Q: What does DFT (r2SCAN) give for Al5AgNi2Co2 (P2/m, #10) (under 4 GPa pressure)?
A: The lattice constant a is 6.481 Å, the unit-cell parameter b is 2.794 Å, the c-axis length is 6.682 Å, the ρ is 6.563 g/cm3, the average distance from each atom to its closest neighbor is 2.459 Å and the minimum first-shell coordination distance d_min of Al is 2.414 Å.

Task: estimate the DFT (r2SCAN) result for L12 TaCo3 (Pm-3m) (+1.5% uniaxial strain along [111]).
Answer: lattice constant a 3.613 Å, ρ 12.60 g/cm3, average distance from each atom to its closest neighbor 2.539 Å, minimum first-shell coordination distance d_min of Ta 2.539 Å, largest Ta–ligand distance in the first coordination shell 2.570 Å and mean lateral strain ε_lat -0.307 %
When unstrained TaCo3 (α, Cu3Au type, Pm-3m) is measured, a = 3.647 Å (metastable phase, X-ray diffraction) and the density is 12.25 g/cm³ (X-ray density, metastable phase, X-ray diffraction).

Task: estimate the DFT (r2SCAN) result for Co2RuTa (I4/mmm, #139).
Answer: lattice constant a 3.707 Å, c-axis length 7.413 Å, ρ 13.04 g/cm3, average distance from each atom to its closest neighbor 2.621 Å, minimum first-shell coordination distance d_min of Ru 2.621 Å and largest Ru–ligand distance in the first coordination shell 2.621 Å

Q: What does DFT (r2SCAN) give for AlCr8 (I4/mmm, #139) (ε_[001] = +1%, uniaxial)?
A: The lattice constant a is 8.546 Å, the c-axis length is 2.858 Å, the ρ is 7.048 g/cm3, the average distance from each atom to its closest neighbor is 2.410 Å, the minimum first-shell coordination distance d_min of Cr is 2.322 Å and the largest Cr–ligand distance in the first coordination shell is 2.979 Å.

Task: estimate the r2SCAN+D3(BJ) result for ordered Hf0.75Zr0.25S1.75Se0.25 (P3m1, #156).
Answer: lattice constant a 3.647 Å, c-axis length 23.60 Å, ρ 5.681 g/cm3 and average distance from each atom to its closest neighbor 2.552 Å

Q: What does r2SCAN+D3(BJ) give for NbSeS (P-3m1) (P-3m1 order with 25% unlike pairs)?
A: The lattice constant a is 3.426 Å, the c-axis length is 12.16 Å, the ρ is 5.482 g/cm3 and the average distance from each atom to its closest neighbor is 2.514 Å.

Task: estimate the DFT (r2SCAN) result for Ni4Ta3 (I4/mmm, #139) (-1.6% equibiaxial strain in (110)).
Answer: lattice constant a 3.137 Å, c-axis length 19.07 Å, ρ 13.77 g/cm3, average distance from each atom to its closest neighbor 2.534 Å, minimum first-shell coordination distance d_min of Ta 2.533 Å and largest Ta–ligand distance in the first coordination shell 3.137 Å

Task: estimate the hybrid DFT (HSE06) result for PbCd2HgSe4 (Fmm2).
Answer: lattice constant a 8.958 Å, unit-cell parameter b 8.954 Å, c-axis length 12.65 Å, ρ 6.209 g/cm3 and average distance from each atom to its closest neighbor 2.713 Å

Q: What does r2SCAN+D3(BJ) give for ordered SnTaS2.5Se1.5 (P3m1, #156) (under 3 GPa pressure)?
A: The lattice constant a is 3.535 Å, the ρ is 6.621 g/cm3, the average distance from each atom to its closest neighbor is 2.535 Å and the ⟨d⟩ from the Sn site to its 6 NNs is 2.579 Å.

Q: What does DFT (r2SCAN) give for BaCu3O4 (Cmmm) (-2.25% uniaxial strain along [100])?
A: The lattice constant a is 5.393 Å.
When BaCu3O4 (Cmmm) is measured, a = 5.54, b = 10.97, c = 3.94 Å (diffraction, on the paper's own axes).

Task: estimate the DFT-PBEsol result for GaAlCu2Y (I4mm, #107) (under 20 GPa pressure).
Answer: lattice constant a 3.920 Å, c-axis length 9.455 Å, ρ 7.148 g/cm3, average distance from each atom to its closest neighbor 2.435 Å, minimum first-shell coordination distance d_min of Y 2.997 Å and largest Y–ligand distance in the first coordination shell 3.082 Å

Task: estimate the DFT (r2SCAN) result for B19 RhMo (Pmma, #51) (+1% equibiaxial strain in (100)).
Answer: lattice constant a 4.379 Å, unit-cell parameter b 2.765 Å, c-axis length 4.865 Å, ρ 11.21 g/cm3, average distance from each atom to its closest neighbor 2.697 Å and minimum first-shell coordination distance d_min of Mo 2.697 Å

Q: What does HSE06+D3 give for C2H8MgN2O4S2 (P21/c, #14)?
A: The lattice constant a is 7.827 Å, the unit-cell parameter b is 9.011 Å, the c-axis length is 7.287 Å, the ρ is 1.503 g/cm3, the average distance from each atom to its closest neighbor is 1.142 Å and the lattice angle β of the conventional cell is 114.0 deg.
As measured, it has a = 7.872, c = 7.495 Å (powder XRD, on the paper's own axes).

Task: estimate the DFT (r2SCAN) result for Au2CuSn4 (C2/m) (at 1.5 GPa).
Answer: lattice constant a 12.70 Å, unit-cell parameter b 4.156 Å, c-axis length 7.035 Å, ρ 10.01 g/cm3, average distance from each atom to its closest neighbor 2.682 Å and minimum first-shell coordination distance d_min of Sn 2.691 Å

Task: estimate the DFT (r2SCAN) result for AuV (P4/mmm, #123) (ε_[001] = -3%, uniaxial) (remark: doubtful).
Answer: lattice constant a 2.767 Å, c-axis length 3.977 Å, ρ 13.52 g/cm3, average distance from each atom to its closest neighbor 2.767 Å, minimum first-shell coordination distance d_min of Au 2.767 Å and largest Au–ligand distance in the first coordination shell 2.790 Å

Task: estimate the hybrid DFT (HSE06) result for reidite (zirconium(IV) silicate) (under 12 GPa pressure).
Answer: lattice constant a 4.674 Å, c-axis length 10.28 Å, ρ 5.420 g/cm3, average distance from each atom to its closest neighbor 1.715 Å, minimum first-shell coordination distance d_min of Si 1.633 Å and largest Si–ligand distance in the first coordination shell 1.633 Å
Experimentally, ZrSiO4 (scheelite type, I41/a) at ambient pressure has a density of 5.19 g/cm³. Experimentally, ZrSiO4 (scheelite, I41/a) at ambient pressure has a = 4.712 Å.

Q: What does DFT (r2SCAN) give for IrNi3 (C2/m)?
A: The lattice constant a is 8.439 Å, the unit-cell parameter b is 2.582 Å, the c-axis length is 4.366 Å, the ρ is 13.08 g/cm3, the average distance from each atom to its closest neighbor is 2.519 Å and the lattice angle β of the conventional cell is 100.6 deg.

Q: What does DFT (r2SCAN) give for Hg2MgPb3Te6 (Cmmm, #65)?
A: The lattice constant a is 6.373 Å, the unit-cell parameter b is 18.61 Å, the c-axis length is 6.373 Å, the ρ is 7.963 g/cm3, the average distance from each atom to its closest neighbor is 3.043 Å and the minimum first-shell coordination distance d_min of Te is 2.887 Å.

Q: What does DFT (r2SCAN) give for V2MoSn (Ama2) (-0.75% biaxial strain in the (010) plane)?
A: The lattice constant a is 4.943 Å, the unit-cell parameter b is 7.091 Å, the c-axis length is 7.032 Å, the ρ is 8.531 g/cm3, the average distance from each atom to its closest neighbor is 2.548 Å and the minimum first-shell coordination distance d_min of Sn is 2.743 Å.

Q: What does DFT (r2SCAN) give for Sr3Pb3N2Bi2 (P-3m1, #164)?
A: The lattice constant a is 7.176 Å, the c-axis length is 12.68 Å, the ρ is 7.816 g/cm3, the average distance from each atom to its closest neighbor is 2.692 Å, the minimum first-shell coordination distance d_min of Sr is 2.524 Å and the largest Sr–ligand distance in the first coordination shell is 2.602 Å.

Task: estimate the DFT (r2SCAN) result for ScSi2 (Cmcm).
Answer: lattice constant a 3.739 Å, unit-cell parameter b 14.70 Å, c-axis length 3.673 Å, ρ 3.328 g/cm3, average distance from each atom to its closest neighbor 2.572 Å and minimum first-shell coordination distance d_min of Sc 2.732 Å

Q: What does DFT-PBEsol give for VSnS3Se (Ima2)?
A: The lattice constant a is 7.753 Å, the unit-cell parameter b is 10.29 Å, the c-axis length is 6.536 Å, the ρ is 4.394 g/cm3, the average distance from each atom to its closest neighbor is 2.400 Å and the minimum first-shell coordination distance d_min of Se is 2.524 Å.

Task: estimate the DFT (r2SCAN) result for Cu3Pd8 (C2/m, #12).
Answer: lattice constant a 8.668 Å, unit-cell parameter b 3.798 Å, c-axis length 9.770 Å, ρ 11.12 g/cm3, average distance from each atom to its closest neighbor 2.687 Å and lattice angle β of the conventional cell 104.7 deg

Task: estimate the DFT (r2SCAN) result for RhRuZr6 (I4/mmm, #139) (-3.6% equibiaxial strain in (001)).
Answer: lattice constant a 4.492 Å, c-axis length 15.58 Å, ρ 7.938 g/cm3, average distance from each atom to its closest neighbor 2.888 Å, minimum first-shell coordination distance d_min of Zr 2.807 Å and largest Zr–ligand distance in the first coordination shell 3.925 Å

Task: estimate the DFT (r2SCAN) result for Ge2Sn3C3 (Pm, #6) (ε_[100] = +0.75%, uniaxial).
Answer: lattice constant a 5.369 Å, unit-cell parameter b 3.665 Å, c-axis length 7.299 Å, ρ 6.214 g/cm3, average distance from each atom to its closest neighbor 1.973 Å and minimum first-shell coordination distance d_min of C 1.539 Å

Task: estimate the HSE06+D3 result for SnHf2S5Se (P3m1, #156) (-3% equibiaxial strain in (0001)).
Answer: lattice constant a 3.538 Å, c-axis length 18.52 Å, ρ 5.914 g/cm3, average distance from each atom to its closest neighbor 2.529 Å, minimum first-shell coordination distance d_min of Se 2.630 Å and largest Se–ligand distance in the first coordination shell 2.630 Å

Task: estimate the DFT (r2SCAN) result for InAl3Ru2Ag (Amm2, #38) (+3.6% equibiaxial strain in (001)).
Answer: lattice constant a 4.803 Å, unit-cell parameter b 4.796 Å, c-axis length 19.46 Å, ρ 7.494 g/cm3, average distance from each atom to its closest neighbor 2.641 Å and minimum first-shell coordination distance d_min of Ag 2.710 Å

Task: estimate the rVV10 result for Cr2TiS6 (C2/m, #12) (ε_[010] = -0.75%, uniaxial).
Answer: lattice constant a 12.49 Å, unit-cell parameter b 3.372 Å, c-axis length 8.071 Å, ρ 3.495 g/cm3, average distance from each atom to its closest neighbor 2.370 Å and minimum first-shell coordination distance d_min of S 2.358 Å

Q: What does HSE06+D3 give for Si2SSe3 (Cm)?
A: The lattice constant a is 11.92 Å, the unit-cell parameter b is 5.768 Å, the c-axis length is 5.797 Å, the ρ is 3.090 g/cm3 and the average distance from each atom to its closest neighbor is 2.203 Å.

Task: estimate the hybrid DFT (HSE06) result for Zn4CdMgO6 (P3, #143) (-3% equibiaxial strain in (0001)).
Answer: lattice constant a 5.581 Å, c-axis length 5.446 Å, ρ 5.586 g/cm3, average distance from each atom to its closest neighbor 1.969 Å, minimum first-shell coordination distance d_min of O 1.922 Å and largest O–ligand distance in the first coordination shell 2.202 Å

Task: estimate the DFT (r2SCAN) result for WNb11 (Immm, #71) (ε_[010] = -0.75%, uniaxial).
Answer: lattice constant a 4.669 Å, unit-cell parameter b 9.233 Å, c-axis length 9.908 Å, ρ 9.376 g/cm3, average distance from each atom to its closest neighbor 2.814 Å and minimum first-shell coordination distance d_min of W 2.793 Å

Task: estimate the DFT (r2SCAN) result for Ti2CoNi2Si4 (P-3m1).
Answer: lattice constant a 3.869 Å, c-axis length 9.572 Å, ρ 5.144 g/cm3 and average distance from each atom to its closest neighbor 2.344 Å